Calculated properties

Q: What does r2SCAN give for tetragonal neodymium orthovanadate in I4_1/amd?
A: The r2SCAN Boltzmann-transport lattice thermal conductivity κl along the best-conducting direction at room temperature is 11.03 W/m·K and the lattice thermal conductivity enhancement on isotopic purification at room temperature (r2SCAN) is 0.72 %.

Task: estimate the r2SCAN result for cubic Pt2Sc2O7 in Fd-3m.
Answer: shear modulus 116 GPa and elastic modulus (E) 297 GPa

Task: estimate the G₀W₀@r2SCAN result for Rb2S in Pnma (start: r²SCAN).
Answer: lowest direct Eg^QP (G0W0 from r2SCAN) 4.06 eV and difference between the direct and fundamental band gaps (G0W0 from r2SCAN) 0.00 eV

Q: What does r2SCAN give for CuNiS2 in Cmc21?
A: The mass per unit volume is 4.73 g/cm3, the ΔE vs. competing phases is 20 meV/atom, the E_coh is 3.99 eV atom⁻¹ and the density of states at the Fermi level is 0.14 per eV per atom.

Task: estimate the r2SCAN result for trigonal Cr2UO6(10-10) in P-31m.
Answer: surface energy per unit area 1.66 J/m2

Q: What does r2SCAN+rVV10 give for cubic BiRhS(201) in P2_13?
A: The surface energy per unit area is 1.35 J/m2.

Q: What does r2SCAN give for hexagonal Sc3Ir3Ge2B in P-62m?
A: The mass per unit volume is 10.59 g/cm3, the ΔE vs. competing phases is 34 meV/atom, the E_coh is 6.24 eV atom⁻¹ and the density of states at the Fermi level is 0.30 per eV per atom.

Task: estimate the Boltzmann equation in r2SCAN result for HgSnS3 in C2221 (temperature: 300, grain: 20).
Answer: orientation-averaged phonon thermal conductivity at room temperature from r²SCAN Boltzmann transport calculations 0.66 W/m·K, lowest directional κL at room temperature (r2SCAN, phonon BTE) 0.53 W/m·K, highest-to-lowest directional ratio of lattice thermal conductivity κl at room temperature obtained by solving the BTE with r2SCAN force constants 1.52, mean fractional phonon linewidth at room temperature from r²SCAN Boltzmann transport calculations 3.75 %, relative coherence contribution to the lattice thermal conductivity at room temperature (BTE, r2SCAN) 12.85 % and average lattice thermal conductivity at room temperature for a grain size of 20 nm (r2SCAN) 0.403 W/m·K

Q: What does Boltzmann equation in r2SCAN+rVV10 give for monoclinic Mg2CdTe3 in Cc?
A: The highest-to-lowest directional ratio of lattice thermal conductivity κl at room temperature obtained by solving the BTE with r2SCAN force constants is 1.11, the lowest directional κL at room temperature (r2SCAN, phonon BTE) is 4.32 W/m·K, the r2SCAN+vdW average phonon linewidth-to-frequency ratio at room temperature is 1.2 % and the orientation-averaged phonon thermal conductivity at room temperature from r²SCAN Boltzmann transport calculations is 4.50 W/m·K.

Task: estimate the r2SCAN result for VSbO5 in Cc.
Answer: K0 39 GPa

As measured, TbFe6Ge6 (Cmcm) has a volume of 14.19 Å³/atom (diffraction).
Task: estimate the r2SCAN result for orthorhombic TbFe6Ge6 in Immm.
Answer: mean atomic volume 14.3 Å³/atom

Q: What does r2SCAN+rVV10 give for trigonal FeAl2Se4 in P-3m1 (remark: the magnetic order is undecided)?
A: The largest local moment is 3.41 μ_B and the magnetisation μ0M is 0.00 T.

Task: estimate the r2SCAN result for orthorhombic KTaWO6 in Ima2.
Answer: K0 91 GPa

Task: estimate the r2SCAN+rVV10 result for hexagonal yttrium sulfofluoride.
Answer: E_f -3.33 eV atom⁻¹

Q: What does optB86b-vdW give for orthorhombic lead bromide chloride in Pnma?
A: The mean atomic volume is 27.3 Å³/atom.

Q: What does AMSET without the carriers' screening of phonons (r2SCAN's bands fitted to HSE06's, with spin-orbit coupling) give for monoclinic SrP2 in P2_1/c?
A: The POP share of the total electron scattering rate at 600 K (pure crystal) is 98 %, the AMSET peak σS² along the most favourable axis divided by σS² along the least favourable axis at equal n-type doping and 600 K is 1.9, the maximum n-type power factor along the best axis at 600 K (AMSET) is 6.0 μW/(cm K²), the electrical conductivity at an electron concentration of 10¹⁹ cm⁻³ and 600 K (AMSET) is 24 S/cm and the AMSET-calculated mobility at 600 K for an electron concentration of 10¹⁹ cm⁻³ is 15 cm2/V·s.

Task: estimate the r2SCAN result for rhombohedral CdAl4As4S(11-23) in R3m (remark: may be polar).
Answer: surface energy per unit area 0.89 J/m2

Q: What does r2SCAN give for rhombohedral Y8C3OS4 in R-3m?
A: The mass per unit volume is 4.99 g/cm3, the ΔE vs. competing phases is 11 meV/atom, the E_coh is 6.26 eV atom⁻¹ and the density of states at the Fermi level is 0.21 per eV per atom.

Task: estimate the r2SCAN result for YBi3O6 in Ia-3.
Answer: E_f -1.85 eV atom⁻¹

Task: estimate the r2SCAN+rVV10 result for cubic zinc telluride in F-43m.
Answer: r2SCAN Boltzmann-transport lattice thermal conductivity κl along the best-conducting direction at room temperature 20.58 W/m·K

Q: What does r2SCAN give for hexagonal PrPd2Ga3(10-10) in P6/mmm?
A: The surface energy per unit area is 1.17 J/m2.

Task: estimate the r2SCAN result for orthorhombic Pd2In in Pnma.
Answer: mass per unit volume 10.98 g/cm3, ΔE vs. competing phases -10 meV/atom, E_coh 4.10 eV atom⁻¹ and density of states at the Fermi level 0.41 per eV per atom

Task: estimate the r2SCAN result for Y2ZrN3 in C2/m.
Answer: optical transmission window width above the lowest-energy plasmon 0.71 eV, spectral bandwidth of optical hyperbolicity 0.00 eV, C* (CIE L*C*h) 52, lightness in CIE L*a*b* colour space 34, CIELAB a* 46 and b* value -24

Task: estimate the r2SCAN result for triclinic CaBr4 in P-1.
Answer: K0 16 GPa